{"compound": "PbSiGe2", "space_group": "R3m", "method": "PET-MAD-S 1.6 (machine-learned potential)", "lowest optical phonon at the zone centre (negative if imaginary) [cm⁻¹]": 48.20}
{"compound": "CuMgO2(001) slab", "space_group": "I4_1/amd", "system": "d_slab = 4.5 Å", "method": "DFT-PBE", "work function [eV]": 4.7}
{"compound": "ZrHfPb2O6", "space_group": "Imm2", "method": "MACE-MPA-0 (machine-learned potential)", "formation energy [eV per atom]": -2.7}
{"compound": "sulvanite VCu3S4", "system": "Mo substituting for vanadium, 1/4 substitution", "method": "r²SCAN+D3(BJ)-ATM", "net spin moment of the cell [μB]": 1, "largest spin moment on one atom [μB]": 0.437}
{"compound": "PtCs2C2", "space_group": "P-3m1", "method": "DFT-PBEsol", "formation energy [eV per atom]": -0.1}
{"compound": "SnMgO2", "space_group": "Cm", "system": "F substituting for O (site 5 of 6), 1/16 substitution", "method": "r²SCAN+D3(BJ)-ATM", "net spin moment of the cell [μB]": 1, "largest spin moment on one atom [μB]": 0.026}
{"compound": "C", "space_group": "Fd-3m", "system": "(110) surface, 5.0 Å film, hydrogen-capped", "method": "DFT-PBE", "electron affinity [eV]": 1.2}
{"compound": "W3GeSi5", "space_group": "Fmm2", "system": "Bi substituting for Si (next to 3 Ge, 2 Si and 5 W), 1/15 substitution", "method": "LAK", "density of states within about 0.4 eV of the Fermi level [states/eV per atom]": 0.141}
{"compound": "InSc4N5", "space_group": "R-3m", "method": "vdW-DF-cx", "remark": "doubtful: it includes the strain energy of another functional's geometry", "formation energy [eV per atom]": -1.9}
{"compound": "CsCl-type RbCl(110) slab", "system": "d_slab = 8.2 Å", "method": "LAK", "remark": "doubtful: it includes the strain energy of another functional's geometry", "surface energy [J/m²]": 0.3}
{"compound": "SnSeTe", "space_group": "P3m1", "system": "(11-20) surface, 8.3 Å film", "method": "DFT-PBEsol", "surface energy [J/m²]": 0.4}
{"compound": "Si9C", "space_group": "Imm2", "system": "(100) surface, 5.5 Å film", "method": "DFT (LDA)", "density of states within about 0.2 eV of the Fermi level [states/eV per atom]": 0.229}
{"compound": "cubic double perovskite NbYBa2O6", "experiment": "band gap 3.8 eV (powder, diffuse reflectance)", "method": "HSE06@PBE", "calculated smallest direct gap [eV]": 4.818}
{"compound": "GaSb", "system": "(110) film, about 9 Å thick, with P for the outermost Sb", "method": "DFT-r2SCAN", "electron affinity [eV]": 4.5}
{"compound": "Ga2CS", "space_group": "R3m", "method": "PET-OMAD-S (machine-learned potential)", "elastic constant C44 [GPa]": 39.83, "Poisson's ratio (Hill average)": 0.241, "longitudinal speed of sound in a polycrystal [km/s]": 5.888, "transverse speed of sound in a polycrystal [km/s]": 3.440, "elastic Debye temperature [K]": 452.8}
{"compound": "MoTaS3Se", "space_group": "P3m1", "method": "PBE+D3(BJ)", "density of states within about 0.4 eV of the Fermi level [states/eV per atom]": 0.344}
{"compound": "CdSe", "system": "(110) film, ≈9 Å thick, Se → S substitution at the outermost Se sites", "method": "DFT-PBEsol", "mean distance to the nearest neighbour [Å]": 2.516, "height between the outermost atoms [Å]": 6.522, "distance from a replaced site to the nearest atom of the rest of the film [Å]": 2.483}
{"compound": "CuBa2HgO4", "space_group": "P4/mmm", "system": "neutral Hg interstitial, simulation box of 32 atoms", "method": "DFT-PBEsol", "largest shift of a host atom [Å]": 0.182}
{"compound": "SnS2", "space_group": "Fd-3m", "experiment": "SnS2 (2H polytype, hexagonal layered, P-3m1): band gap 2.25 eV (single crystal, 300 K, FTIR optical absorption)", "method": "PBE+D3", "calculated widest gap near the Fermi level [eV]": 1.202, "calculated gap between filled and empty levels [eV]": 1.202}
{"compound": "In4Se3S", "space_group": "Pm", "method": "DFT (LDA)", "remark": "doubtful: the gap is so narrow that the bands may be inverted", "electron effective mass [electron masses]": 0.06}
{"compound": "SnGe3Si2N8", "space_group": "Pm", "system": "neutral antisite N on the Ge sublattice (site 2 of 3), simulation box of 28 atoms", "method": "DFT-PBE", "remark": "doubtful", "net spin moment of the cell [μB]": 0.333, "largest spin moment on one atom [μB]": 0.086}
{"compound": "Al2PAs(11-20) slab", "space_group": "P3m1", "system": "d_slab = 9.8 Å", "method": "DFT-PBEsol", "electron affinity [eV]": 4.0}
{"compound": "D023 ZrAl3", "space_group": "I4/mmm", "system": "neutral Zr vacancy, 32-atom cell, Zr-rich", "method": "DFT-PBEsol", "formation energy [eV]": 2.9}
{"compound": "chalcopyrite AlCuS2(110) slab", "system": "d_slab = 5.6 Å", "method": "DFT-PBE", "electron affinity [eV]": 4.5}